We ran DFT (r2SCAN) on monoclinic FeScO3 (Cm) and found that its calculated band gap is 1.04 eV. When tetragonal Zn4Fe11O20 (I41/a) is calculated with r2SCAN+U, the calculated band gap is 0.63 eV. When monoclinic Sc3MoN4 (P2/c) is calculated with hybrid DFT (HSE06), the calculated band gap is 1.28 eV. When triclinic Li4NbO5 (P-1) is calculated with hybrid DFT (HSE06), the calculated band gap is 2.39 eV. When monoclinic V2WO8 (Cm) is calculated with hybrid DFT (HSE06), the calculated band gap is 2.68 eV. When triclinic Sb5B24O2N22Br6F (P1) is calculated with r2SCAN+rVV10, the calculated band gap is 0.55 eV. We ran hybrid DFT (HSE06) on monoclinic Cr3O5 (C2/c) and found that its calculated band gap is 1.37 eV. We ran evGW0 on monoclinic MgAl2S4 (Pc) and found that its calculated band gap is 5.96 eV. As measured, MgAl2S4 (Pnma) has a band gap of 4.33 eV (single crystal, 13 K, optical absorption). When tetragonal Rh40Be19Si21 (P4/mmm) is calculated with DFT (r2SCAN), the calculated band gap is 0.00 eV. When trigonal ScF3 (P-31c) is calculated with DFT (r2SCAN), the calculated band gap is 7.30 eV. When Zn2GeO3 (P21/c) is calculated with DFT (r2SCAN), the calculated band gap is 3.08 eV. When cubic Mn2Au3Si (Fd-3m) is calculated with DFT (r2SCAN), the calculated band gap is 0.00 eV. We ran DFT (r2SCAN) on Ti2RhCu2Ge2Si2 (Pnma) and found that its calculated band gap is 0.00 eV. We ran hybrid DFT (HSE06) on triclinic LiAl(CO3)2·10H2O (P-1) and found that its calculated band gap is 7.00 eV. When rhombohedral ZnMn2MoO6 (R3) is calculated with r2SCAN+U+rVV10, the calculated band gap is 1.25 eV. When trigonal PdB (P-3) is calculated with DFT (r2SCAN), the calculated band gap is 0.00 eV. When tetragonal BaAuInO4 (I4/mcm) is calculated with DFT (r2SCAN), the calculated band gap is 2.84 eV. When trigonal ErH2Cl (P-3m1) (spin polarization neglected) is calculated with r2SCAN+rVV10 (remark: 4f levels left out), the calculated band gap is 2.02 eV. We ran DFT (r2SCAN) on Ni2Au (P2/c) and found that its calculated band gap is 0.00 eV. We ran DFT (r2SCAN) on Ca3RuInP4 (Cc) and found that its calculated band gap is 0.00 eV. When Zn2As2O7 (C2/m) is calculated with hybrid DFT (HSE06), the calculated band gap is 4.17 eV. When rhombohedral ordered W0.5Mo0.5Fe (R3m) is calculated with DFT (r2SCAN), the calculated band gap is 0.00 eV. When orthorhombic TiGa3Si2 (Cmmm) is calculated with DFT (r2SCAN), the calculated band gap is 0.00 eV. When orthorhombic ordered Zr0.5Ti0.5MnGe (Amm2) is calculated with DFT (r2SCAN), the calculated band gap is 0.00 eV. When trigonal LiCaFeN2 (P3m1) is calculated with r2SCANh, the calculated band gap is 1.89 eV. When rhombohedral Rb2SrMn4P4 (R-3m) is calculated with hybrid DFT (HSE06), the calculated band gap is 0.00 eV. We ran DFT (r2SCAN) on rhombohedral Tl6Ba6Hf4IrTa7O36 (R-3m) and found that its calculated band gap is 1.83 eV. When monoclinic Cu2ZnMnIn2O6 (Pm) is calculated with r2SCAN+U, the calculated band gap is 0.94 eV. We ran DFT (r2SCAN) on CsIrZnH6 (Pnma) (no spin) and found that its calculated band gap is 2.81 eV. When monoclinic BeAl2Ge2As4 (P21/c) is calculated with r2SCAN+rVV10, the calculated band gap is 0.62 eV. When rhombohedral S (R-3) is calculated with hybrid DFT (HSE06), the calculated band gap is 2.70 eV. Experimentally, S (native sulfur, Fddd) has a band gap of 2.6 eV (approximate). When monoclinic CuCoO2 (C2/m) is calculated with r2SCAN+U, the calculated band gap is 1.09 eV.